First-principles data

Experimentally, bulk Zr0.5Ti0.5O2 (alloy, Pbcn) has a band gap of 3.65 eV (diffuse reflectance at room temperature). PBEsol predicts that the (100) face of ordered Zr0.5Ti0.5O2 (Pmn21) (t_film = 3.9 Å) has a calculated Eg^dir of 4.222 eV. vdW-DF-C09 gives neutral antisite In on the Ga sublattice in CuPt-type In0.5Ga0.5As (relative to the pure elements, supercell of 28 atoms) (remark: doubtful: it includes the strain energy of another functional's geometry) an E_form of 0.23 eV. PET-MAD-S 1.6 (machine-learned potential) gives TiGeO4 (Pnc2) an excess enthalpy over a mechanical mixture of Pbcn GeO2 and Pbcn TiO2 of 11.45 meV per atom. PBEsol gives a neutral Ga-on-Al antisite in Cu2AlGaO4 (P-3m1) (32-atom cell, from the pure elements) (remark: doubtful: it includes the strain energy of another functional's geometry) an E_form of 2.73 eV. MACE-MPA-0 (machine-learned potential) predicts that ordered Sn0.5Ge0.5 (R-3m) has a V/N of 28.9 Å3/atom. PBEsol gives ordered Ga0.8Al0.2Sb (Cm) a calculated occupied-unoccupied gap of 0.143 eV. PBE+D3(BJ) predicts that a two-dimensional crystal of SnPtS4 (C2/m) (1L) has an electron affinity χ of 4.88 eV. LAK gives ordered Rb0.5K0.5HInBP2O9 (P1) an average electron effective mass of 0.55 mₑ. WC gives Pb2SeSO6 (Pm) a calculated band gap Eg of 2.82 eV. PBE+D3 gives the (11-20) face of ordered Mg0.25Zn0.75O (P3m1) (t_film = 8.1 Å) a VBM depth below vacuum of 5.88 eV. r2SCAN gives KRbNiO2 (Cmcm) (remark: doubtful) a directional harmonic mean hole mass ⟨1/mh*⟩⁻¹ of 1.941 mₑ. HSE06@PBE predicts that ordered ZnSe0.25S0.25Te0.5 (P-42m) has a calculated band gap Eg of 1.87 eV.